Calculated properties

According to HSE06@PBE, hexagonal ordered Sn0.5Si0.5O2 (space group P-6m2) has a calculated energy band gap of 4.48 eV.
At the DFT-r2SCAN level, tetragonal ordered Zn2Sn0.5Si0.5O4 (space group I-4) (using the Zn4GeSiO8 cell parameters) (remark: doubtful) shows a hole effective mass m_h* harmonically averaged over directions of 4.319 mₑ.
At the DFT-PBE level, a 2D slab of TaS2 shows a softest optical mode frequency at q = 0 (negative if unstable) of 218.7 cm^-1.
At the DFT-HSE06 level, ScInGa2O6 (space group R3) shows a calculated energy band gap of 4.51 eV.
According to HSE06@PBE, InGa2AlP4 (space group Pm) (+1% biaxial strain in the (010) plane) has a calculated lowest direct bandgap of 1.719 eV.
At the LAK level, orthorhombic Ga6AlSb7 (space group Imm2) (under 6 GPa pressure) shows an average electron effective mass of 0.15 mₑ.
According to DFT (LDA), antifluorite Na2O has a Poisson's ratio ν_H in the Hill approximation of 0.240, a longitudinal acoustic velocity (polycrystalline average) of 6.403 km/s, a speed of sound (shear waves, polycrystal) of 3.745 km/s and a Debye temperature (elastic) of 522.1 K.
According to DFT-PBE, hexagonal ordered Ta0.5Nb0.5C (space group P-6) (under 8 GPa pressure) has a ΔV/V of -2.990 %.
At the rSCAN level, MgCd2Se3 (space group P3m1) (P3m1 order with 33% unlike pairs) shows a calculated energy band gap of 1.40 eV.
At the PET-OMat-S+D3(BJ) (machine-learned potential) level, wurtzite ZnSe (space group P63mc) (+0.75% biaxial strain in the (0001) plane) shows a strain-induced change in total energy of 0.985 meV per atom and a half-trace of the in-plane stress tensor (compression negative) of 0.916 GPa.
According to DFT-PBEsol, Nb4As2O (space group P-6m2) has an enthalpy of formation of -0.74 eV/atom.
According to DFT-PBE, zinc-blende BP (space group F-43m) (+2.25% biaxial strain in the (001) plane) has a mean atomic volume of 12.2 A^3/atom. Experimentally, unstrained BP (F-43m) has a volume of 11.77 Å³/atom (diffraction).
According to rigid-ion Morse (force field), cubic Sr2TiSnO6 (space group Fm-3m) ((001) plane strained biaxially by -1%) has a strain-induced change in total energy of 2.330 meV per atom and a half-trace of the in-plane stress tensor (compression negative) of -2.989 GPa.
At the rev-vdW-DF2 level, monoclinic ZrSn2Se6 (space group C2/m) shows a D_calc of 5.677 g/cm3, an average nearest-neighbor distance of 2.717 angstrom, an a-axis length of 14.12 angstrom, a length of lattice vector b of 3.827 angstrom, a c-axis length of 8.909 angstrom and a conventional unit cell angle β of 102.9 °.
According to DFT-HSE06, hexagonal VMoN2 (space group P63/mmc) (using the MnMoN2 cell parameters) has a calculated energy band gap of 0.00 eV.
At the DFT-PBEsol level, cubic ZrNi3 (space group Pm-3m) shows an enthalpy of formation of -0.46 eV/atom.